Simulation summary

| crystal | space group | system | measured | theory | remark | result |
|---|---|---|---|---|---|---|
| H<sub>2</sub>TeO<sub>3</sub> | P1 | - | - | AM05 | - | calculated band gap 3.5 eV |
| ordered GaP<sub>0.5</sub>As<sub>0.5</sub> | P-4m2 | fixed Al<sub>2</sub>PAs cell | - | PBE+D4 | - | elastic modulus C<sub>33</sub> 119.0 GPa; elastic modulus C<sub>44</sub> 60.70 GPa; Voigt-Reuss-Hill Poisson ratio ν<sub>VRH</sub> 0.240; longitudinal sound speed in the polycrystalline material 5.413 km/s; transverse sound velocity v<sub>t</sub> of the polycrystalline aggregate 3.167 km/s; Debye temperature (elastic) 376.3 K |
| LiFeF<sub>4</sub> | I4<sub>1</sub>/amd | at 2.5 GPa | - | PBE | not the ground state | average volume per atom 11 Å³/atom |
| La<sub>2</sub>NiInSb<sub>4</sub> | P-4m2 | - | - | PBE | - | heat of formation -0.6 eV/atom |
| Sc3InAl2N6 | C2 | -3% uniaxial strain along [001] | - | r2SCAN+rVV10 | - | average volume per atom 10 Å³/atom |
| α-Al<sub>2</sub>O<sub>3</sub> | R-3c | - | a = 4.758, c = 12.991 Å (sapphire, 298 K), density 3.98 g/cm³ (sapphire, 293 K) | PBEsol | - | unit-cell parameter a 4.775 angstrom; unit cell dimension c 13.01 angstrom; density 3.954 g/cm3; mean nearest-neighbour distance 1.862 angstrom; shortest distance between aluminum and a neighbouring atom 1.862 angstrom |
| TiVSi<sub>2</sub> | R-3m | - | - | PET-MAD-S 1.6 (machine-learned potential) | without LO-TO splitting | highest phonon wavenumber at q = 0 (without LO–TO splitting) 422 cm⁻¹ |
| Fe<sub>2</sub>Pt<sub>3</sub>Pd<sub>3</sub> | P4mm | - | - | PBE | - | total magnetic moment per atom 1.1 Bohr magnetons per atom |
| SnBr<sub>4</sub> | P2<sub>1</sub>/c | [010]–[001] shear strain: +1.5% | - | LDA | - | conduction-band effective mass 0.52 m0 |
| Ge<sub>7</sub>C | Cm | - | - | AM05 | doubtful: it includes the strain energy of another functional's geometry | heat of formation 0.3 eV/atom |
| CsRb | P4/mmm | - | - | LDA | - | average volume per atom 90 Å³/atom |
| AlBN<sub>2</sub> | Pmc2<sub>1</sub> | ε_[100] = +2%, uniaxial | - | r2SCAN | - | ΔE vs. the undeformed cell 4.267 meV per atom; uniaxial stress (+ tensile, − compressive) 8.880 GPa |
| Ti<sub>2</sub>Fe<sub>4</sub>InAs | R-3m | - | - | SCAN | - | average volume per atom 12 Å³/atom |
| Ca<sub>3</sub>WO<sub>6</sub> | R-3 | (0001) plane strained biaxially by -1% | - | r2SCAN | - | ΔE vs. the undeformed cell 1.793 meV per atom; mean in-plane stress σ<sub>∥</sub> (positive = tensile) -1.881 GPa |
| TiTaNbC3 | I4mm | on the lattice of VTaNbC3 | - | PBE | - | average DOS within approximately ±0.2 eV of the Fermi level 0.309 states/eV per atom |
| Y<sub>5</sub>CoSn<sub>3</sub> | P6<sub>3</sub>/mcm | - | - | PBE | - | total magnetic moment per atom 0.0 Bohr magnetons per atom |
| 3R-MoSSe | R3m | - | - | PBE+D3(BJ) | - | heat of formation -0.8 eV/atom |
| ScCu<sub>2</sub>GaO<sub>4</sub> | C2/m | - | - | PBEsol | - | heat of formation -1.9 eV/atom |
| YGaAl<sub>4</sub>N<sub>6</sub> | Cm | (001) plane strained biaxially by +0.5% | - | PBE | - | distance from yttrium to the furthest atom in its first coordination sphere 2.312 angstrom; strain along the (001) plane normal -0.361 % |
| Cu<sub>4</sub>GaTaO<sub>8</sub> | I-4m2 | - | - | PBEsol | doubtful | unit cell dimension c 10.15 angstrom |
| Cd<sub>3</sub>SSe<sub>2</sub> | P-3m1 | - | - | r2SCAN | - | average volume per atom 22 Å³/atom |
| LaYSc<sub>2</sub>O<sub>6</sub> | Fm-3m | - | - | PBEsol | - | conduction-band effective mass 0.56 m0 |
| hexagonal WO<sub>3</sub> | P6/mmm | - | a = 7.298, c = 3.899 Å (diffraction); WO3 (α): density 7.29 g/cm³ (theoretical (X-ray) density) | r2SCAN | - | density 6.387 g/cm3; mean nearest-neighbour distance 1.906 angstrom; unit-cell parameter a 7.404 angstrom; unit cell dimension c 3.808 angstrom; shortest distance between tungsten and a neighbouring atom 1.904 angstrom |
| GeSiO3 | - | sheet, on the lattice of GeTiO3 | - | PBEsol | - | electron affinity (EA) 2.0 eV |
| Si<sub>2</sub>SeCTe<sub>5</sub> | P3m1 | at 4 GPa | - | LDA | doubtful: the cell's symmetry or starting geometry may have kept it from a lower structure | average DOS within approximately ±0.2 eV of the Fermi level 0.535 states/eV per atom |
| Ti<sub>3</sub>CuAl<sub>2</sub> | P2/m | (001) plane strained biaxially by +1% | - | EAM (force field) | - | average volume per atom 17 Å³/atom |
| La<sub>4</sub>S<sub>5</sub>O | Cm | (001) plane strained biaxially by -3.6% | - | SevenNet-0+D3(BJ) (machine-learned potential) | - | ΔE vs. the undeformed cell 15.84 meV per atom; mean in-plane stress σ<sub>∥</sub> (positive = tensile) -3.029 GPa |
| NbSnS<sub>2</sub>Se<sub>2</sub> | P2/m | (100) plane strained biaxially by -2.4% | - | PBE+D3(BJ) | doubtful | ΔE vs. the undeformed cell 11.34 meV per atom |
| L12 Pt<sub>3</sub>Mn | Pm-3m | - | - | r2SCAN | without LO-TO splitting | highest phonon wavenumber at q = 0 (without LO–TO splitting) 207 cm⁻¹ |
| FeCoB<sub>2</sub> | I-4m2 | ε_[100] = +1%, uniaxial | - | PBEsol | - | unit cell dimension c 14.54 angstrom; density 7.319 g/cm3; mean nearest-neighbour distance 1.942 angstrom; min. B–1NN distance 1.792 angstrom; distance from boron to the furthest atom in its first coordination sphere 1.804 angstrom; strain averaged over the two transverse directions -0.307 % |
| Pt<sub>3</sub>S<sub>2</sub>Se<sub>4</sub> | P3m1 | (0001) plane strained biaxially by +0.5% | - | r2SCAN+D3(BJ)-ATM | doubtful: it relaxed to a cell whose proportions differ from the given one's by over 8% | calculated band gap 0.2 eV |
| CdBiO<sub>2</sub>Cl | - | 2D slab | - | PBEsol | - | unit-cell parameter a 4.242 angstrom; cell parameter along the b axis 7.461 angstrom; mean nearest-neighbour distance 2.218 angstrom; thickness t measured between outermost atomic centres 5.955 angstrom |